DFT results

crystal, symmetry, system, experiment, method, remark, enthalpy of formation [eV/atom]
BiSb₃O₄Br₄, I4mm, -, -, DFT-LDA, -, -1.43
Cd3HgSTe2Se, Cm, -, -, r²SCAN, -, -0.54
NdYTa₂O₈, P2, -, -, SevenNet-l3i5 (machine-learned potential), -, -3.23
MgCdB₄H₁₆, Cmm2, -, -, PET-OMat-S+D3(BJ) (machine-learned potential), -, -0.12
InGaNAs, P3m1, -, -, GGA-PBE, -, -0.07
SiH, P-3m1, -, -, r2SCAN+D3(BJ), -, 0.04
CsSeO₄, I4₁/amd, -, -, GGA-PBE, doubtful: it includes the strain energy of another functional's geometry, -0.79
Y₂Ni₂BiSb, R3m, -, -, MACE-MPA-0 (machine-learned potential), -, -0.79
K3NaIn4Te8, P422, -, -, r²SCAN, -, -0.85
Cd₃STe₂, P31m, -, -, BLYP, -, -0.57
Li₂MgSnGe₂, R3m, -, -, PET-MAD-S 1.6 (machine-learned potential), -, -0.27
HfTiSi₂, Pmc2₁, -, -, DFT-LDA, doubtful: it includes the strain energy of another functional's geometry, -0.85
GaLuO₃, Cm, -, -, GGA-PBEsol, -, -2.61
TiGePTe₂, R3m, -, -, r2SCAN+D3(BJ)-ATM, -, -0.38
AlIn2NP2, Pm, -, -, r²SCAN, -, -0.36
Pd₃Pt₂NiGe₃, Pm, -, -, GGA-PBEsol, -, -0.49
FeScInS4, Imma, -, -, MACE-MPA-0 (machine-learned potential), -, -0.90
Bi₃SbTe₆, Pm, -, -, PBEsol+D3(BJ), doubtful: it includes the strain energy of another functional's geometry, -0.15
distrontium cuprate, Immm, -, -, PBE+D3, -, -2.12
Al₄P₂AsSb, R3m, -, -, r2SCAN+D3(BJ), doubtful: it includes the strain energy of another functional's geometry, -0.50
CrB-type CaSi, Cmcm, -, "formation enthalpy -99.2 kJ/mol (give or take 0.023, at 298 K, from vapour pressures by Knudsen effusion)", rVV10, doubtful: it includes the strain energy of another functional's geometry, -0.52
Bi₄Sb₂Te₆S₃, -, freestanding sheet, -, vdW-DF-C09, doubtful: it includes the strain energy of another functional's geometry, -0.18
norsethite BaMgC₂O₆, R-3m, -, "formation enthalpy -2351 kJ/mol (powder, 298.15 K, temperature dependence of the solubility product)", MACE-MPA-0 (machine-learned potential), -, -2.33
NiZnSn₈, C222, -, -, r2SCAN+rVV10, doubtful: it includes the strain energy of another functional's geometry, 0.06